First-principles data

r2SCAN run on N4 Si3 (space group P31c), at the lattice parameters of Ge3N4 (remark: doubtful) finished: hole mass (harmonic mean over directions) = 1.458 m_e
HSE06@PBE run on Bi1 Cl16 Nb2 Sb1 (space group C2) finished: calculated band gap = 2.72 eV
PBE run on Ga1 Na1 O6 Si2 (space group C2/c) finished: volume = 10.9 Å³/atom [measured: volume = 10.44 Å³/atom (diffraction)]
PBEsol0 run on O9 Pb3 Ti2 Zr1 (space group Cm), +1% (001) biaxial strain finished: calculated smallest direct gap = 4.583 eV